1. Ge2PBr, neutral vacant germanium site (Va_Ge) (5-fold site) in a sheet, 32-atom simulation cell, biaxially strained in-plane by +2%: PW91 calculated widest DOS gap near the Fermi level E_F 0.741 eV, calculated ε(lowest unoccupied) − ε(highest occupied) 0.108 eV
2. GaAlO3 in R32, rhombohedral, neutral vacant aluminum site (Va_Al), supercell size: 40 atoms: HSEsol calculated widest DOS gap near the Fermi level E_F 3.991 eV, calculated ε(lowest unoccupied) − ε(highest occupied) 1.070 eV, net magnetic moment of the simulation cell (spin only) 3 Bohr magnetons, highest spin moment of any atom 0.600 Bohr magnetons [lab value: GaAlO3 (alloy, R-3c): band gap = 6.45 eV (film, XPS energy-loss onset)]
3. zinc metagermanate ilmenite, silicon replacing germanium (Si_Ge), site fraction 1/8: GGA-PBEsol calculated widest DOS gap near the Fermi level E_F 2.491 eV, calculated ε(lowest unoccupied) − ε(highest occupied) 2.491 eV
4. MgZnSi2O6 in R3, rhombohedral: GGA-PBE calculated widest DOS gap near the Fermi level E_F 4.325 eV, calculated ε(lowest unoccupied) − ε(highest occupied) 4.325 eV
5. Mg3ZnO4 in Pm-3m, cubic, neutral vacant zinc site (Va_Zn), supercell size: 32 atoms: HSE calculated widest DOS gap near the Fermi level E_F 3.740 eV, calculated ε(lowest unoccupied) − ε(highest occupied) 0.000 eV, highest spin moment of any atom 0.166 Bohr magnetons
6. GaAl3P2Sb2 in P-4m2, tetragonal, neutral antisite aluminum on the gallium sublattice (Al_Ga), supercell size: 32 atoms: HSE06@PBE calculated widest DOS gap near the Fermi level E_F 1.482 eV, calculated ε(lowest unoccupied) − ε(highest occupied) 1.482 eV
7. hafnium zirconate in P-4m2, tetragonal, neutral vacant hafnium site (Va_Hf), supercell size: 24 atoms: r²SCAN calculated widest DOS gap near the Fermi level E_F 2.426 eV, calculated ε(lowest unoccupied) − ε(highest occupied) 1.021 eV
8. aluminium oxide in R-3, rhombohedral, neutral vacant aluminum site (Va_Al) (site 3 of 3), supercell size: 40 atoms: GGA-PBEsol calculated widest DOS gap near the Fermi level E_F 5.388 eV, calculated ε(lowest unoccupied) − ε(highest occupied) 0.000 eV [lab value: undoped Al2O3 (α, R-3c): band gap = 8.7 eV (single crystal)]
9. Al2BN3, sheet: PW91 calculated widest DOS gap near the Fermi level E_F 3.229 eV, calculated ε(lowest unoccupied) − ε(highest occupied) 3.229 eV
10. SnSi4C5 in P3m1, trigonal: GGA-PBEsol calculated widest DOS gap near the Fermi level E_F 0.535 eV, calculated ε(lowest unoccupied) − ε(highest occupied) 0.535 eV
11. GaAlBAs3 in P3m1, trigonal: optB88-vdW calculated widest DOS gap near the Fermi level E_F 0.269 eV, calculated ε(lowest unoccupied) − ε(highest occupied) 0.269 eV
12. In2GeSiO7 in Cm, monoclinic, aluminum replacing germanium (Al_Ge), site fraction 1/4: HSE06+D3(BJ)-ATM calculated widest DOS gap near the Fermi level E_F 2.496 eV, calculated ε(lowest unoccupied) − ε(highest occupied) 1.748 eV, net magnetic moment of the simulation cell (spin only) 1 Bohr magnetons, highest spin moment of any atom 0.405 Bohr magnetons
13. Ga3AlN4 in Cm, monoclinic: PBE0 calculated widest DOS gap near the Fermi level E_F 4.457 eV, calculated ε(lowest unoccupied) − ε(highest occupied) 4.457 eV [lab value: Al0.25Ga0.75N (alloy): optical gap = 4.2 eV (film, nanostructure, 10 K, approximate absorption edge, waveguide layer in GaN quantum dot heterostructure, photoluminescence excitation)]
14. α-lithium nitridoborate: HSEsol calculated widest DOS gap near the Fermi level E_F 4.644 eV, calculated ε(lowest unoccupied) − ε(highest occupied) 4.644 eV
15. Cu2InAlO4 in R-3m, rhombohedral: HSEsol calculated widest DOS gap near the Fermi level E_F 1.997 eV, calculated ε(lowest unoccupied) − ε(highest occupied) 1.997 eV
16. SnGe3Si2N8 in Pm, monoclinic, neutral vacant germanium site (Va_Ge) (site 2 of 3), supercell size: 28 atoms: GGA-PBEsol (remark: doubtful: the moment doesn't fit the electron count, so bands are partly filled on this k-mesh) calculated widest DOS gap near the Fermi level E_F 1.495 eV, calculated ε(lowest unoccupied) − ε(highest occupied) 0.000 eV
17. Sc5InN6 in P-3m1, trigonal, neutral vacant scandium site (Va_Sc) (site 3 of 3), supercell size: 48 atoms: GGA-PBEsol (remark: doubtful: the moment doesn't fit the electron count, so bands are partly filled on this k-mesh) calculated widest DOS gap near the Fermi level E_F 0.617 eV, calculated ε(lowest unoccupied) − ε(highest occupied) 0.000 eV
18. CaC2-type barium dioxide: HSE calculated widest DOS gap near the Fermi level E_F 3.926 eV, calculated ε(lowest unoccupied) − ε(highest occupied) 3.926 eV
19. cubic strontium titanium oxide in Pm-3m, cubic, sodium replacing strontium (Na_Sr), site fraction 1/8: GGA-PBE calculated widest DOS gap near the Fermi level E_F 1.901 eV, calculated ε(lowest unoccupied) − ε(highest occupied) 0.000 eV [lab value: undoped SrTiO3 (perovskite, Pm-3m): band gap = 3.3 eV]
20. rock-salt CsCl in Fm-3m, Se substituting for Cl, 1 in 16: HSE calculated widest DOS gap near the Fermi level E_F 2.839 eV, calculated ε(lowest unoccupied) − ε(highest occupied) 1.574 eV, net magnetic moment of the simulation cell (spin only) 1 Bohr magnetons, highest spin moment of any atom 0.515 Bohr magnetons [lab value: undoped CsCl (CsCl type, Pm-3m): band gap = 8.3 eV (mostly low-temperature values)]
21. Mg2STe in P3m1, trigonal, neutral vacant sulfur site (Va_S), supercell size: 36 atoms: r²SCAN calculated widest DOS gap near the Fermi level E_F 1.826 eV, calculated ε(lowest unoccupied) − ε(highest occupied) 1.826 eV
22. hexagonal antiperovskite BiBa3N: r²SCAN calculated widest DOS gap near the Fermi level E_F 1.125 eV, calculated ε(lowest unoccupied) − ε(highest occupied) 1.125 eV
23. Al4P3As in R3m, rhombohedral: LAK calculated widest DOS gap near the Fermi level E_F 2.070 eV, calculated ε(lowest unoccupied) − ε(highest occupied) 2.070 eV
24. Al2SbAs in P-4m2, tetragonal, germanium replacing aluminum (Ge_Al), site fraction 1/16: PBE+D3(BJ) calculated widest DOS gap near the Fermi level E_F 0.375 eV, calculated ε(lowest unoccupied) − ε(highest occupied) 0.000 eV